DFT results

We ran DFT-PBE on In substituting for Si (site 1 of 5) in Co2Ni2Si7Ge (space group Fmm2) (1 in 14) and found that its cell parameter a is 7.746 Å, its cell parameter along the b axis is 7.750 Å, its c is 11.01 Å, its average distance from the dopant site to its 4 nearest neighbors is 2.509 Å and its relative variation of the volume per atom is 3.287 %. When Si2GeSn (space group P3m1) is calculated with DFT-PBEsol (remark: doubtful), the mean density of states in a window of roughly ±0.2 eV centred on E_F is 0.055 states/eV per atom. We ran DFT-r2SCAN on TiAl (space group P-6m2) and found that its mean density of states in a window of roughly ±0.2 eV centred on E_F is 1.130 states/eV per atom and its average Fermi velocity is 3.186 10⁵ m/s. We ran rVV10 on the Li2HfO3(100) surface (space group C2/m) (film 14.0 angstroms in thickness) and found that its E_vac − E_CBM is 1.91 eV. When AlGa3P4 (space group P-43m) is calculated with PBEsol+D3, the computed energy gap is 1.50 eV. When Ga2Al2As3Bi (space group Pm) is calculated with DFT-PBE (remark: doubtful), the Hill-averaged shear modulus G_H is 32.63 GPa, the Young's modulus (Voigt–Reuss–Hill average) is 81.63 GPa and the Poisson's ratio ν_H in the Hill approximation is 0.251. We ran PBEsol+U on the rhombohedral V2O3(0001) surface (film 4.7 angstroms in thickness) and found that its mean density of states in a window of roughly ±0.2 eV centred on E_F is 0.514 states/eV per atom. We ran SevenNet-0+D3(BJ) (machine-learned potential) on Cs6TeSF2 (space group Fm-3m) and found that its formation energy is -1.66 eV atom⁻¹. When a freestanding sheet of ZrPtS2Se2 (space group Pm) (N = 2 layers) is calculated with DFT (LDA) (remark: doubtful), the valence band maximum below the vacuum level is 5.45 eV. When LaMg4Si3 (space group P4/mmm) is calculated with DFT-PBEsol, the cell parameter a is 4.413 Å and the c is 8.626 Å. We ran DFT-PBEsol on the point defect V(Y)^0 in YGa3 (space group P63/mmc) (24-site supercell) and found that its mean density of states in a window of roughly ±0.4 eV centred on E_F is 0.392 states/eV per atom. We ran PET-OMat-S (machine-learned potential) on ZnGeAsP (space group I212121) and found that its formation energy is -0.18 eV atom⁻¹. We ran PBEsol+D3 on the point defect O(N) (next to 2 Al and 2 Ga) in GaAl2N3 (space group P2) (1 in every 12 substituted) (remark: doubtful: it includes the strain energy of another functional's geometry) and found that its substitution energy E_sub is -0.27 eV. We ran DFT-PBEsol on the (100) surface of AlSb (space group Cmcm) (5.5 Å film) and found that its work function Φ is 4.75 eV. In the lab, AlSb (zincblende, F-43m) shows a work function of 4.86 eV. We ran DFT (LDA) on a sheet of 3R-MoSe2 (space group R3m) (1 layer) and found that its computed energy gap is 1.56 eV. As measured, MoSe2 (3-layer polytype, R3m) has an optical gap of 1.51 eV (nanostructure, 2 layers, photoluminescence). When BaSrZrSnO6 (space group I-4) is calculated with SCAN, the CBM effective mass is 0.51 m₀. We ran r2SCAN+rVV10 on a freestanding sheet of GeP (space group C2/m) (N = 3 layers) and found that its valence band maximum below the vacuum level is 4.96 eV. When the point defect V(Zn)^0 (site 1 of 3) in MgZn3S4 (space group P3m1) (32-site supercell) is calculated with revPBE (remark: doubtful: the moment doesn't fit the electron count, so bands are partly filled on this k-mesh), the cell spin magnetic moment is 1.58 μB and the max. atomic spin moment m_s is 0.330 μB. We ran DFT (LDA) on a freestanding sheet of alpha-GeSe (N = 2 layers) and found that its valence band maximum below the vacuum level is 4.43 eV. Experimentally, GeSe (orthorhombic (GeS-type, Pnma)) has an ionisation energy of 5.47 eV (photoemission). When spinel Fe2MnO4 (space group Fd-3m) is calculated with PW91 (remark: not the ground state), the mean density of states in a window of roughly ±0.4 eV centred on E_F is 1.065 states/eV per atom, the spin polarization near the Fermi level is -4.25 % and the max. atomic spin moment m_s is 3.736 μB. When Fe2MnO4 (Fd-3m) is measured, the ordered moment is 4.6 μB (spinel, for Mn, 4.2 K, tetrahedral A site, neutron diffraction). We ran SevenNet-0 (machine-learned potential) on the point defect Li(i)^0 in CuAlTe2 (space group R3m) (28-atom supercell, elemental reference states) and found that its E_f is -0.93 eV. When the LiIn(110) surface (space group Pm-3m) (film 14.2 angstroms in thickness) is calculated with optB86b-vdW (remark: doubtful: it includes the strain energy of another functional's geometry), the surface energy γ is 0.55 J/m2. When the (110) surface of orthorhombic CrVO4 (space group Cmcm) (4.6 Å film) is calculated with DFT-PBE, the max. atomic spin moment m_s is 2.298 μB. When Ba8Bi2AsP (space group Amm2) is calculated with DFT-PBE (remark: doubtful: the cell and its end members may not have kept one structure), the alloy formation enthalpy from the Cmcm parent compounds Ba4BiAs and Ba4BiP is 0.021 meV per atom. We ran rev-vdW-DF2 on the YRu2Si2(100) surface (space group I4/mmm) (film 4.1 angstroms in thickness) and found that its mean density of states in a window of roughly ±0.2 eV centred on E_F is 0.981 states/eV per atom. When the NiRu(110) surface (space group P4/mmm) (film 9.0 angstroms in thickness) is calculated with DFT-PBEsol, the work function Φ is 4.98 eV. When MgAlSi4 (space group P2/m) is calculated with DFT-PBEsol, the highest phonon frequency at q = 0 for the cell used in the calculation is 442.8 cm^-1. We ran MACE-MPA-0 (machine-learned potential) on SrPbZrTiO6 (space group Pmm2) and found that its volume per atom is 14.0 Å^3/atom. We ran PBE+D3(BJ) on a freestanding sheet of ZrSnSe4 (space group P2/m) (1L) and found that its mean density of states in a window of roughly ±0.2 eV centred on E_F is 0.217 states/eV per atom. When the point defect Mg(Si) (next to 1 Ge and 3 Si) in GeSi3 (space group P3m1) (1 in every 27 substituted) is calculated with DFT (LDA), the cell parameter a is 3.849 Å, the c is 6.414 Å, the average distance from the dopant site to its 4 nearest neighbors is 2.548 Å and the relative variation of the volume per atom is 1.312 %. We ran DFT (LDA) on Al2AsP (space group P-4m2) and found that its theoretical density is 3.131 g/cc, its average nearest-neighbour interatomic distance is 2.384 Å, its mean separation ⟨d⟩ between phosphorus and its 4 closest neighbors is 2.370 Å and its mean separation ⟨d⟩ between arsenic and its 4 closest neighbors is 2.424 Å. When the point defect V(As)^0 (site 3 of 4) in In5PAs4 (space group Cm) (30-atom supercell, elemental reference states) is calculated with DFT-PBEsol (remark: doubtful), the E_f is 2.24 eV.